LiZnGe (P-6m2): calculated and measured properties

### Volume
| source | value | notes |
|---|---|---|
| r2SCAN | 16.09 Å³/atom | calculated |
| PBE | 16.62 Å³/atom | calculated |
| r²SCAN+rVV10 | 15.89 Å³/atom | calculated |
| expt. | 16.49 Å³/atom | diffraction |